First-principles data

We ran DFT-HSE06 on SnGe3Te4 in R3m, no. 160 and found that its enthalpy of mixing ΔH_mix from the R3m end members GeTe and SnTe is 17.96 meV per atom.
We ran DFT-r2SCAN on FeAgO4 in I-4, no. 82 and found that its calculated VBM–CBM gap is 0.00 eV.
When YVO4 in I41/amd (-4.5% biaxial strain in the (001) plane, other dimensions held) is calculated with HSE06+BSE, the electron–hole binding energy of the lowest direct excitonic state is 0.796 eV and the refractive index at 589 nm including excitonic effects is 2.149. In the lab, unstrained YVO4 (tetragonal, I41/amd) shows a refractive index of 2.1 (single crystal, average index).
We ran r2SCAN+SOC on AlLaSn in P6_3/mmc, no. 194 and found that its calculated VBM–CBM gap is 0.00 eV.
When RbKO2 in C2/c, no. 15 is calculated with DFT-r2SCAN, the electron effective mass is 1.01 m_0.
We ran DFT-PBEsol on Sc2GaAlN4 in P4/mmm (at 7.5 GPa) and found that its volume is 9.8 A^3/atom.
When K2AgRhH6 in P-3m1 (on the lattice of Rb2AgRhH6) is calculated with HISS, the calculated lowest direct bandgap is 3.659 eV.
We ran r2SCAN+rVV10 on Sr2MnSeO6 in I4/m, no. 87 (remark: not the ground state; doubtful: it includes the strain energy of another functional's geometry) and found that its heat of formation is -2.19 eV atom⁻¹.
We ran r2SCAN0 on RbCN in Pmmn, no. 59 and found that its calculated VBM–CBM gap is 7.96 eV.
We ran r2SCAN+SOC on ScCo2Sn in Fm-3m, no. 225 and found that its DOS within ~0.2 eV of E_F is 0.427 states/eV per atom, its maximum site-projected spin moment is 0.894 Bohr magnetons and its maximum absolute local orbital moment is 0.027 Bohr magnetons. In experiments on it, the ordered moment is 0.55 μB (for Co, magnetization at 5 K).
When MgB2GeO6 in R-3 is calculated with DFT-r2SCAN, the electron effective mass is 1.05 m_0.
We ran LDA (VWN) on MnFe2Pd3 in P4/mmm, no. 123 (remark: not the ground state) and found that its DOS within ~0.2 eV of E_F is 0.748 states/eV per atom, its near-E_F spin polarization is -57.71 % and its maximum site-projected spin moment is 3.516 Bohr magnetons.
We ran DFT-PBEsol on cubic strontium fluoride (relaxed from the fluorite structure) and found that its bulk modulus is 74 GPa. Experiment gives it a bulk modulus of 70.09 GPa (fluorite, 298 K, isothermal, ultrasonic pulse).
We ran HISS on RbBeCl3 in Cmc2_1, no. 36 (+2.4% [001] uniaxial strain, lateral dimensions fixed) and found that its calculated lowest direct bandgap is 7.416 eV.
When CsTl2BiF6 in R3, no. 146 is calculated with r2SCAN+rVV10, the heat of formation is -2.40 eV atom⁻¹.
We ran r2SCAN+D3(BJ) on SbS2 in C2/m, no. 12 ((001) biaxial strain, ε = -0.5%) and found that its softest optical mode frequency at q = 0 (negative if unstable) is 48.66 cm⁻¹.